DFT results

We ran r2SCAN on Cd3TeSe2 (space group Cmc2_1) and found that its atomic volume is 30.9 Å3/atom.

When AlScN2 (space group C2/m) is calculated with PET-OMAD-S (machine-learned potential), the atomic volume is 9.8 Å3/atom.

When Al4BSb3As2 (space group Cm) is calculated with PBEsol, the atomic volume is 24.3 Å3/atom.

We ran GFN1-xTB (tight binding) on Al3Ga2InAs3P3 (space group P1) and found that its atomic volume is 22.7 Å3/atom.

When HfZrS4 (space group I-4m2) is calculated with r2SCAN, the atomic volume is 23.7 Å3/atom.

We ran PBEsol on Si4Ge3C (space group P-43m) and found that its atomic volume is 17.9 Å3/atom.

When zirconium trisulfide (space group P2_1/m) is calculated with GFN1-xTB (tight binding) (remark: doubtful: it relaxed to a cell whose proportions differ from the given one's by over 8%), the atomic volume is 18.9 Å3/atom.

When Ga5AlSb5P (space group Cm) is calculated with PET-MAD-S 1.6 (machine-learned potential), the atomic volume is 27.4 Å3/atom.

When Zn3STe2 (space group I-4m2) is calculated with LDA, the atomic volume is 24.2 Å3/atom.

We ran PBEsol on ZrHf4CN4 (space group Imm2) and found that its atomic volume is 11.6 Å3/atom.

We ran LDA on rocksalt thorium mononitride (space group Fm-3m) and found that its atomic volume is 16.7 Å3/atom. Experimentally, it has a volume of 17.01 Å³/atom (diffraction).

We ran r²SCAN+D3(BJ)-ATM on VNbO5 (space group Cm) and found that its atomic volume is 13.0 Å3/atom.

When SnSi3 (space group Cm) is calculated with PBE, the atomic volume is 24.0 Å3/atom.

We ran MACE-MPA-0 (machine-learned potential) on HfTiO4 (space group C2/m) and found that its atomic volume is 13.6 Å3/atom.

When Al3Ni (space group Pm-3m) is calculated with PBE, the atomic volume is 14.2 Å3/atom.

When Sn3Mg2Ge3O8 (space group Pm) is calculated with PBEsol, the atomic volume is 14.1 Å3/atom.